Compound & Symmetry & System & Theory & Calculated energy gap [eV] & measured \\
\hline
orthorhombic ZnSb & Pbca & (001) surface, 8.1 Å film & HSE06@PBE & 1.0 & bulk ZnSb (Pbca): band gap = 0.56 eV (298 K, from conductivity slope or optical absorption edge, not stated which) \\
TaNbC & - & (11-20) film, about 9 Å thick & PBE & 0.0 & - \\
gamma-lithium aluminium oxide & - & - & HSE06@PBE & 6.4 & - \\
InGaS₃ & R3c, No. 161 & - & PBEsol & 0.4 & InGaS3 (P61): band gap = 2.73 eV (imaging spectroscopic ellipsometry) \\
NaLiTa2O6 & R3 & - & HSE06 & 4.8 & - \\
Mg₃SSe₂ & I4̄m2, No. 119 & (100) surface, 8.3 Å film & HSE06@PBE & 3.8 & - \\
Cd₃SSeTe & Imm2, No. 44 & (100) surface, 8.9 Å film & PBEsol+D3(BJ) & 1.2 & - \\
Zr₂SnPtS₈ & C2/m, No. 12 & - & HSE06 & 1.4 & - \\
LuNbO4 & I41/amd & - & HSE06@PBE & 6.1 & - \\
TiCu₂ & Cmcm, No. 63 & - & r2SCAN & 0.0 & - \\
ordered BeSe₀.₂₅S₀.₇₅ & P4̄3m, No. 215 & - & GLLB-SC & 4.4 & - \\
2H-stannic sulfide & - & 2D form, 4 layers & PBE0@PBE & 2.8 & SnS2 (P-3m1): band gap = 2.27 eV (monolayer) \\